DFT results

Cs2RbRhF6 (space group R-3); r2SCAN meta-GGA (remark: doubtful: this method may have relaxed the cell to another structure than the given one); softest optical mode frequency at q = 0 (negative if unstable) 32.71 cm-1; mean electronic dielectric constant ε∞ 2.409
IrGe2 (space group I4/mcm); MS-PBEl; ΔEf -0.21 eV/atom
YPdAs (space group P-6m2); DFT (PBEsol); Debye temperature from elastic constants 301.9 K
Al2ZnCuAu2Ti2 (space group P-4m2, #115); DFT (PBEsol); DOS within ~0.2 eV of EF 0.687 states/eV per atom
Al4RuCuCo6 (space group I4mm, #107); DFT-LDA (remark: doubtful: it includes the strain energy of another functional's geometry); ΔEf -0.25 eV/atom
zinc-blende beryllium telluride, (110) biaxial strain, ε = +2.4%; WC; volume per atom 22.9 Å³ per atom
ZrTiSi4 (space group Amm2); HSE06 hybrid DFT (remark: doubtful: it includes the strain energy of another functional's geometry); ΔEf -0.64 eV/atom
GeSiCSn (space group P3m1, #156); r2SCAN meta-GGA; DOS within ~0.2 eV of EF 0.038 states/eV per atom
PbSnAlNaO6 (space group R3, #146); MACE-MPA-0 (machine-learned potential); elastic constant C44 63.67 GPa; Γ-point frequency of the computational cell's topmost phonon branch 630.6 cm-1; formation energy referenced to the R3 phases of NaAlPb2O6 and NaAlSn2O6 -8.258 meV/atom; polycrystalline Poisson's ratio ν (Hill average) 0.266; vL (polycrystal) 5.737 km/s; transverse elastic wave velocity in the polycrystal 3.240 km/s
Mg3CdO4 (space group P3m1); SevenNet-l3i5+D3(BJ) (machine-learned potential); ΔEf -2.23 eV/atom
TiAg3F7 (space group Cm, #8); r2SCAN meta-GGA (remark: doubtful); reciprocal of the direction-averaged inverse hole effective mass 5.604 m0
NiAuMg2 (space group P4/mmm, #123); DFT (PBEsol); DOS within ~0.2 eV of EF 0.460 states/eV per atom; average band velocity magnitude at EF 6.972 10⁵ m/s; G_Hill 28.76 GPa; E_Hill 78.34 GPa; elastic constant C11 147.6 GPa; elastic constant C12 39.56 GPa
RuWTa (space group Amm2, #38); r2SCAN meta-GGA; ρ 16.28 g/cm3; nearest-neighbor distance averaged over all atoms 2.676 Å; a-axis lattice constant 3.153 Å; cell length b 4.423 Å; lattice parameter c 13.63 Å; average distance from the Ru site to its 8 nearest neighbors 2.761 Å
Mg4CuAl (space group I422); DFT-LDA; volume per atom 18.9 Å³ per atom
WMnIrRh (space group I-4m2); PBEsol+DMFT (remark: not the ground state); calculated energy gap 0.00 eV
InGaAl3Sb5 (space group Imm2); r2SCAN+SOC; ΔEf -0.25 eV/atom
niobium tetrafluoride (NbF4) (space group I4/mmm, #139), [100] axis strained uniaxially by -1%; rVV10; DOS within ~0.2 eV of EF 0.668 states/eV per atom; strain energy per atom 1.262 meV/atom; uniaxial tensile stress (negative in compression) -2.956 GPa
gamma'-molybdenum monocarbide (space group P63/mmc, #194), pressure: 4 GPa; DFT-LDA; volume per atom 10.0 Å³ per atom
Hf2AlSiGe (space group Imm2); HSE06 hybrid DFT; Debye temperature from elastic constants 367.4 K
InCu2TlCl6 (space group R-3, #148); SCAN0; calculated minimum direct band gap 3.841 eV
Li2InAlSeS3 (space group P1), +0.8% biaxial strain in the (001) plane; HSE06 hybrid DFT; calculated minimum direct band gap 3.756 eV; strain energy per atom 0.369 meV/atom; average in-plane stress (tensile positive) 0.332 GPa
Ge3As4 (space group Fd-3m, #227); PET-OMat-S (machine-learned potential); G_Hill 12.50 GPa; E_Hill 34.88 GPa; elastic constant C11 63.17 GPa; elastic constant C12 52.07 GPa; elastic constant C44 21.32 GPa; polycrystalline Poisson's ratio ν (Hill average) 0.396
Rb2NbSeBr3Cl2 (space group Fmm2); r2SCAN+D3(BJ)-ATM; volume per atom 30.8 Å³ per atom
PdLaTe (space group P-6m2, #187); DFT (PBEsol); volume per atom 24.5 Å³ per atom
trigonal selenium (space group P3121, #152), (10-10) biaxial strain, ε = -3%; r2SCAN+D4; calculated minimum direct band gap 1.707 eV [measured: unstrained Se (P3221): smallest direct gap = 1.95 eV (at an unstated temperature)]
Mg2Co3Ga (space group R-3m), -2% biaxial strain in the (0001) plane; LDA (VWN); net magnetization 0.58 μ_B/atom
ZnGa2Se4 (space group P-42m); DFT (PBEsol) (remark: without LO-TO splitting); ω_max(Γ) 268 cm-1 [measured: ZnGa2Se4 (alloy, I-42m): highest zone-centre phonon = 265.3 cm⁻¹ (Raman)]
Pt8Mn (space group I4/mmm, #139); r2SCAN meta-GGA (remark: without LO-TO splitting); ω_max(Γ) 214 cm-1
AgScSrSe3 (space group Cmcm, #63); HSE06 hybrid DFT; calculated energy gap 1.81 eV
InLuSe2 (space group R-3m, #166); r2SCAN meta-GGA; calculated minimum direct band gap 1.903 eV
Cr2MnSe4 (space group P-1, #2); HSE06 hybrid DFT; largest single-site spin moment (m_max) 4.347 Bohr magnetons
Hf2ZrSnSe8 (space group C2/m); rev-vdW-DF2; DOS within ~0.4 eV of EF 0.219 states/eV per atom